Calculated properties

WC run on BrFNa [I4/mmm] finished: effective mass of electrons = 0.68 m_0
MACE-MPA-0+D3(BJ) (machine-learned potential) run on Cl4Sb4Se3Te [P3m1], biaxial ε_∥ = -1.6%, (0001) plane finished: energy relative to the unstrained structure = 2.878 meV atom⁻¹, mean biaxial stress (tension positive) = -0.971 GPa
hybrid DFT (HSE06) run on Cu3PSe4 [I-42m] finished: cell volume per atom = 20.8 A^3/atom [measured: Cu3PSe4 (Pmn21): volume = 20.45 Å³/atom (diffraction)]
SOGGA run on AgNi4 [I4/m] finished: electronic density of states near the Fermi level (within about 0.2 eV) = 1.577 states/eV per atom, spin polarization around the Fermi energy = -75.92 %, highest spin moment of any atom = 0.563 Bohr magnetons
SevenNet-l3i5 (machine-learned potential) run on ordered Hg0.4Zn0.6Te [I-4m2] finished: cell volume per atom = 32.3 A^3/atom
DFT-PBEsol run on CGaNb2 MAX phase, -1% uniaxial strain parallel to [0001] finished: cell volume per atom = 14.1 A^3/atom
DFT (LDA) run on La2AlTe [R-3m] (remark: doubtful: it includes the strain energy of another functional's geometry) finished: formation energy per atom = -0.78 eV atom⁻¹
HISS run on CaRh3Ge2 [P6/mmm], -3% uniaxial strain along [0001], other dimensions held finished: energy relative to the unstrained structure = 15.89 meV atom⁻¹, uniaxial tensile stress (negative in compression) = -10.58 GPa
hybrid DFT (HSE06) run on CrCu2Se4 [I-42m] finished: calculated E_g = 0.88 eV
DFT-PBEsol run on FeNi2Rh5 [I4/mmm] finished: electronic density of states near the Fermi level (within about 0.2 eV) = 1.572 states/eV per atom, spin polarization around the Fermi energy = 10.69 %, highest spin moment of any atom = 2.709 Bohr magnetons
hybrid DFT (HSE06) run on Ge2Li2Se3 [C2/m] finished: lattice parameter along the a axis = 13.39 Å, length of lattice vector b = 4.108 Å, c-axis lattice parameter = 6.712 Å, crystal density = 3.978 g/cm^3, mean NN distance = 2.491 Å, lattice angle β of the conventional cell = 116.5 deg
hybrid DFT (HSE06) run on CdPt4U [F-43m] (remark: not the ground state) finished: electronic density of states near the Fermi level (within about 0.2 eV) = 0.930 states/eV per atom, spin polarization around the Fermi energy = 65.84 %, highest spin moment of any atom = 1.988 Bohr magnetons
DFT (r2SCAN) run on CoPt5Zn4 [P4/mmm], +1% equibiaxial strain in (001), other strain components zero finished: magnetization M = 0.25 μB per atom
rVV10 run on SnTaNbTe6 [Cm] finished: cell volume per atom = 30.2 A^3/atom
DFT-PBEsol run on Ta2MnPd9 [I4/mmm], I4/mmm order with 56% unlike pairs finished: formation energy per atom = -0.43 eV atom⁻¹
rVV10 run on CO2 [P42/mnm], started as P41212 finished: E − E(R-3c) = -1.75 meV atom⁻¹